First-principles data

Crystal & Space group & System & Functional & Remark & Result & experiment \\
\hline
AgYSeS & P3m1, trigonal & 1 + 1 superlattice & r²SCAN & doubtful & effective mass of electrons 0.85 m₀ & - \\
delta-WN & P-6m2 & -1% biaxial strain in the (10-10) plane & HSE06 & - & calculated bandgap 0.00 eV & - \\
Co4Ni2Pt3 & C2/m & - & optB86b-vdW & doubtful: it includes the strain energy of another functional's geometry & enthalpy of mixing ΔH$_{mix}$ from the P$\bar{3}$m1 end members Ni$_{2}$Pt and Co$_{2}$Pt -4.677 meV per atom & - \\
Mo$_{2}$WSe$_{2}$Te$_{4}$ & P$\bar{6}$m2, hexagonal & -3% biaxial strain in the (0001) plane & r2SCAN+rVV10 & without LO-TO splitting & highest-frequency Γ mode without LO–TO splitting 304 cm^-1 & - \\
GaZnSr & Imm2, orthorhombic & - & HSE06 & - & DOS within ~0.2 eV of E$_{F}$ 0.327 states/eV per atom & - \\
full-Heusler GaCo$_{2}$Hf & - & - & PBEsol+DMFT & - & largest local d moment surviving at long times in the paramagnet 0.397 μ_B; largest instantaneous d-electron local moment 1.434 μ_B; ratio of the quasiparticle effective mass to the band mass 1.792 & - \\
wolframite indium tantalate & P2/c, monoclinic & +1% biaxial strain in the (001) plane & vdW-DF3-opt1 & - & elastic strain energy 1.835 meV per atom; mean in-plane stress σ$_{∥}$ (positive = tensile) 2.777 GPa & - \\
InAl2B2N5 & Imm2 & +3% uniaxial strain along [001], other dimensions held & PBEsol & - & elastic strain energy 11.05 meV per atom; uniaxial normal stress (compression negative) 12.72 GPa & - \\
Al$_{2}$CdTe$_{4}$ & P$\bar{4}$2m, tetragonal & - & PBEsol & - & orientationally averaged refractive index in the long-wavelength limit 2.911 & - \\
ordered Zn$_{0.5}$Cd$_{0.5}$Se$_{0.25}$Te$_{0.75}$ & C2, monoclinic & - & PBEsol & - & frequency of the lowest Γ-point optical mode (negative values denote imaginary frequencies) 42.22 cm^-1 & - \\
ordered Zr$_{0.5}$Ti$_{0.5}$V$_{5}$ & C2/m, monoclinic & - & WC & - & formation energy 0.09 eV/atom & - \\
Lu$_{2}$S$_{2}$Te & Immm, orthorhombic & - & PBEsol & without LO-TO splitting & highest-frequency Γ mode without LO–TO splitting 318 cm^-1 & - \\
YCo4Ga & F-43m & - & r²SCAN & - & net spin moment 1.09 μ_B/atom & YCo4Ga (alloy, P6/mmm): saturation moment per atom = 0.7167 μB (4 K, magnetisation to 9 T) \\
SnZrHfSe$_{6}$ & R3, rhombohedral & - & rVV10 & - & cell volume per atom 26.6 Å^3/atom & - \\
SiCO$_{4}$ & C222$_{1}$, orthorhombic & - & TM & - & effective mass of electrons 0.53 m₀ & - \\
BaHN & I4mm, tetragonal & - & LDA & - & average ε$_{∞}$ 5.136; orientationally averaged refractive index in the long-wavelength limit 2.266; birefringence n$_{∥}$ − n$_{⊥}$ relative to the optic axis -0.136 & - \\